Simulation summary

NbMo3 [Pm-3m] was studied in DFT (PBEsol), where its lowest optical phonon at the zone centre (negative if imaginary) equals 118.8 cm⁻¹.

trirutile Ta$_2$ZnO$_6$ was studied in PBE+U, where its hole mass (harmonic mean over directions) equals 1.900 m_e.

B2 AlNi [Pm$\bar{3}$m, #221] (+1% biaxial strain in the (001) plane, other dimensions held) was studied in DFT (PBE) (remark: without LO-TO splitting), where its highest zone-center phonon frequency equals 278 cm⁻¹.

LaB$_6$ [Pm$\bar{3}$m, #221] was studied in r2SCAN meta-GGA, where its density of states at the Fermi level equals 0.123 states/eV per atom.

Ge$_5$Si$_9$ [R3m, #160] was studied in Tersoff (force field), where its shear modulus (Hill average) equals 54.71 GPa, its Young's modulus (Hill average) equals 136.3 GPa, its elastic constant C11 equals 171.9 GPa, its elastic constant C12 equals 53.62 GPa, its elastic constant C13 equals 43.36 GPa and its elastic constant C33 equals 180.1 GPa.

Within MACE-MPA-0 (machine-learned potential), zinc blende BP [F$\bar{4}$3m, #216] (+2.4% biaxial strain in the (110) plane) is found to have a volume of 12.1 Å³ per atom. In experiments on unstrained BP (F-43m), the volume is 11.77 Å³/atom (diffraction).

Within DFT (PBEsol), TiWHf$_2$O$_8$ [Cmm2, #35] (-3.6% uniaxial strain along [001]) is found to have a lattice constant a of 6.744 Å, a lattice constant b of 6.848 Å, a lattice constant c of 5.964 Å, a density of 8.640 g/cm³, a mean distance to the nearest neighbour of 1.986 Å and a shortest distance from Hf to its first shell of neighbours of 2.031 Å.

ZnCa$_3$Se$_4$ [Pm$\bar{3}$m, #221] was studied in SevenNet-0 (machine-learned potential), where its formation energy equals -1.57 eV per atom.

Bi$_3$Sr [Pm$\bar{3}$m, #221] was studied in DFT (PBEsol) (remark: doubtful), where its volume equals 31.0 Å³ per atom.

Within DFT (PBEsol), MgZn3O4 [P3m1] (+4.5% uniaxial strain along [0001], other dimensions held) (remark: doubtful) is found to have a mean electronic relative permittivity of 4.696.

Al$_2$In$_4$N$_3$Sb$_3$ [Cm, #8] was studied in DFT (PBE), where its formation energy equals -0.16 eV per atom.

Within rSCAN, Ir$_3$Pd$_3$GeSi$_2$ [P$\bar{6}$, #174] is found to have a volume of 14.5 Å³ per atom.

CrBrCl [P4/nmm, #129] was studied in PET-OMat-S (machine-learned potential), where its volume equals 22.8 Å³ per atom.

SbCo$_2$GaO$_6$ [R3, #146] was studied in PBE+U, where its volume equals 10.9 Å³ per atom.

Within BLYP, cubic perovskite MnKF$_3$ [Pm$\bar{3}$m, #221] is found to have a net magnetic moment of 0.00 μB per atom.

Within DFT (PBEsol), ordered Nb$_{0.5}$Ta$_{0.5}$C [P4/mmm, #123] is found to have a bulk modulus of 334 GPa.

MoSn2S3Se3 [P3m1] was studied in PET-OMAD-S (machine-learned potential) (remark: doubtful: it includes the strain energy of another functional's geometry), where its formation energy equals -0.37 eV per atom.

Sn$_2$GeSe$_6$ [P$\bar{3}$1m, #162] (+2.4% biaxial strain in the (0001) plane, other dimensions held) was studied in MACE-MPA-0+D3(BJ) (machine-learned potential) (remark: without LO-TO splitting), where its highest zone-center phonon frequency equals 201 cm⁻¹.

Within DFT-LDA, β-TaNO [P2$_1$/c, #14] is found to have a volume of 10.4 Å³ per atom. Measurements on TaNO (P21/c) find a volume of 10.66 Å³/atom (diffraction).

NiPtRu$_3$Si$_5$ [P4mm, #99] was studied in DFT (PBE), where its density of states within about 0.2 eV of the Fermi level equals 0.253 states/eV per atom.

Within DFT (PBE), rock-salt ZrN [Fm-3m] (-3% biaxial strain in the (001) plane) is found to have a lowest optical phonon at the zone centre (negative if imaginary) of 443.7 cm⁻¹.

zinc blende GaSb [F$\bar{4}$3m, #216] (+2% biaxial strain in the (001) plane) was studied in PET-MAD-S 1.6+D3(BJ) (machine-learned potential) (remark: without LO-TO splitting), where its highest zone-center phonon frequency equals 220 cm⁻¹. As measured, unstrained GaSb (zinc blende, F-43m) has a highest zone-centre phonon of 225.6 cm⁻¹ (Raman scattering).

TiPt3S6Se2 [P3m1] was studied in DFT (PBEsol) (remark: doubtful: it includes the strain energy of another functional's geometry), where its formation energy equals -0.66 eV per atom.

GeMoSi [P-62m] (at 3 GPa) was studied in DFT (PBEsol), where its lattice constant a equals 6.802 Å, its lattice constant c equals 3.299 Å, its density equals 7.412 g/cm³, its mean distance to the nearest neighbour equals 2.523 Å and its mean distance from the Ge site to its 13 nearest neighbours equals 2.852 Å.

Within DFT (PBEsol), LaYSi$_2$O$_7$ [C2, #5] is found to have a density of 4.385 g/cm³, a mean distance to the nearest neighbour of 1.756 Å, a lattice constant a of 7.069 Å, a lattice constant b of 9.133 Å, a lattice constant c of 4.730 Å and a β of the conventional cell of 100.9 °.

Within DFT-LDA, GdBa [Pm$\bar{3}$m, #221] is found to have a net magnetic moment of 3.74 μB per atom.

HgCdSeTe [R3m, #160] was studied in DFT (PBEsol) (remark: without LO-TO splitting), where its highest zone-center phonon frequency equals 160 cm⁻¹.

SnCO$_4$ [P321, #150] was studied in DFT (PBEsol), where its lowest optical phonon at the zone centre (negative if imaginary) equals -418.4 cm⁻¹.

RhSi [P2$_1$/c, #14] (-2.4% uniaxial strain along [001]) was studied in DFT (PBEsol), where its theoretical band gap equals 0.00 eV.

Within HSE06 hybrid DFT, TiPbBr$_6$ [P312, #149] is found to have a theoretical band gap of 2.35 eV.

wurtzite ZnSe (+1% biaxial strain in the (0001) plane) was studied in DFT-LDA, where its theoretical band gap equals 0.90 eV. Measurements on unstrained ZnSe (wurtzite, P63mc) find a band gap of 2.83 eV (300 K).

Within DFT (PBEsol), Zr3N4 [Fd-3m] is found to have a volume of 13.4 Å³ per atom. In experiments on Zr3N4 (I-43d), the volume is 10.94 Å³/atom (diffraction).